Formula  Symmetry  System  experiment  Theory  Remark  Result
CaPb3  Pm-3m, No. 221  -  volume = 29.25 Å³/atom (diffraction)  SCAN  -  cell volume per atom 29.1 Å^3/atom
O3RuSr  Imma, No. 74  -  O3RuSr (perovskite, Pnma): ordered moment = 1.4 μB (for Ru, neutron diffraction)  HSEsol  -  largest local magnetic moment (spin contribution) 1.136 μ_B
Cu5Pt  P-3m1, No. 164  in the unit cell of NiCu5  -  DFT-PBEsol  -  density of states within about 0.2 eV of the Fermi energy 0.305 states/eV per atom
CHf2N  C2, No. 5  (001) plane strained biaxially by +0.75%  -  DFT-PBE  -  cell volume per atom 12.3 Å^3/atom
Cu3In  Pm-3m, No. 221  in the unit cell of Ag3In  -  DFT-PBEsol  -  density of states within about 0.2 eV of the Fermi energy 0.360 states/eV per atom; mean magnitude of the group velocity on the Fermi surface 10.16 10⁵ m/s
GeSb2Se2Te2  -  sheet, +2.25% uniaxial strain along a shortest lattice vector  -  WC  doubtful: the k-points may have missed a band edge, or a crossing of bands  electron affinity 5.32 eV
Zn2Te3O8  C2/c  +3% biaxial strain in the (001) plane, other dimensions held  -  DFT-PBEsol  -  mean nearest-neighbor separation 1.940 Å; distance from zinc to the closest atom in its first coordination shell 2.032 Å; largest Zn–ligand distance in the first coordination shell 2.248 Å
Al5Co3Lu2  Ibam, No. 72  -  -  DFT-PBE  -  largest local magnetic moment (spin contribution) 0.000 μ_B
PbPd3S4  Pmmm, No. 47  -  -  DFT-PBE  -  density of states within about 0.2 eV of the Fermi energy 0.350 states/eV per atom
rocksalt InN  -  in the unit cell of ZrN  unstrained InN (P63mc): Debye temperature = 660 K (calorimetric, fit over narrow temperature range, heat capacity Debye fit)  DFT-r2SCAN  -  Poisson's ratio (Voigt–Reuss–Hill average) 0.269; polycrystalline longitudinal elastic wave velocity v_l 6.717 km s⁻¹; transverse sound velocity v_t of the polycrystalline aggregate 3.778 km s⁻¹; Debye characteristic temperature from elastic data 545.6 K
Ga2InN12Sc8Y  C2/m, No. 12  -  -  DFT (LDA)  -  calculated smallest direct gap 0.416 eV
I2Mg  R-3m, No. 166  (0001) plane strained biaxially by -1.6%  unstrained I2Mg (P-3m1): volume = 34.18 Å³/atom (150 K, diffraction)  SevenNet-l3i5+D3(BJ) (machine-learned potential)  -  cell volume per atom 33.1 Å^3/atom
HfO8Ti3  Immm, No. 71  (001) plane strained biaxially by +0.75%  -  DFT-HSE06  -  calculated smallest direct gap 3.683 eV
Pb2S3SeSn2  R3m, No. 160  +3.6% shear deformation between [0001] and [1-100]  -  DFT-r2SCAN  -  calculated smallest direct gap 0.519 eV
Pd2TeSe3  P21  -1% uniaxial strain along [001]  -  DFT-PBEsol  -  cell volume per atom 20.4 Å^3/atom
Fe3Co3Zn2C2  P4mm  +2% biaxial strain in the (001) plane, other dimensions held  -  DFT-PBEsol  -  mean nearest-neighbor separation 2.020 Å; distance from carbon to the closest atom in its first coordination shell 1.843 Å; largest C–ligand distance in the first coordination shell 1.890 Å
Mg3O7Zn4  Imm2, No. 44  -  -  MACE-MPA-0+D3(BJ) (machine-learned potential)  -  bulk modulus K 132 GPa
CuH12N2O6Sn  P-1, No. 2  -  volume = 7.88 Å³/atom (diffraction)  PET-OMat-S+D3(BJ) (machine-learned potential)  -  cell volume per atom 7.6 Å^3/atom
Al4GaInN6  Cm, No. 8  -  -  DFT-PBEsol  -  electron effective mass 0.24 m_e
PtRu3  Pm-3m, No. 221  -  -  DFT-PBE  -  bulk modulus K 301 GPa
NbSTe  P-6m2, No. 187  -  -  DFT-PBEsol  -  density of states within about 0.2 eV of the Fermi energy 1.135 states/eV per atom
Mo4N6TiZr  P-3m1, No. 164  (0001) plane strained biaxially by +2.25%  -  DFT (LDA)  -  calculated E_g 0.00 eV
BCo3Mo3  Fd-3m, No. 227  -  -  DFT-PBE  -  magnetic moment 0.37 μB per atom
Cr2O9W2  Fddd, No. 70  -  -  PBE+U  -  largest local magnetic moment (spin contribution) 2.860 μ_B
BaS4Sc2Zr  C2/m, No. 12  +1.5% (001) biaxial strain, out-of-plane dimension fixed  -  MACE-MPA-0 (machine-learned potential)  -  strain energy per atom 5.660 meV/atom; average in-plane normal stress (+ tensile, − compressive) 2.614 GPa
AlAu2BiO4  P-3m1, No. 164  -  -  DFT-r2SCAN  -  electron effective mass 0.34 m_e
Ga3InS2Se2  P3m1, No. 156  at a pressure of 4 GPa  -  PBE+D4  -  calculated smallest direct gap 1.078 eV
C2GeTi4Zn  P-6m2, No. 187  (10-10) plane strained biaxially by +1%  -  DFT-PBE  -  c 13.49 Å; crystal density 5.289 g/cm3; mean nearest-neighbor separation 2.292 Å; distance from carbon to the closest atom in its first coordination shell 2.104 Å; largest C–ligand distance in the first coordination shell 2.131 Å; (10-10) out-of-plane strain -0.477 %
F3LiNb  P6_3/mmc, No. 194  -  -  LAK  doubtful: it includes the strain energy of another functional's geometry  formation enthalpy -2.39 eV/atom
EuMn4P4Sc  P2/m, No. 10  +0.8% [010] uniaxial strain  -  DFT-PBEsol  -  cell volume per atom 15.4 Å^3/atom
O8TiV2W  Cmmm, No. 65  -  -  DFT (LDA)  -  length of lattice vector a 6.472 Å; cell length b 6.527 Å; c 5.701 Å; crystal density 6.366 g/cm3; mean nearest-neighbor separation 1.915 Å
AlInSb2  Pmm2, No. 25  -  -  PET-MAD-S 1.6 (machine-learned potential)  -  cell volume per atom 25.4 Å^3/atom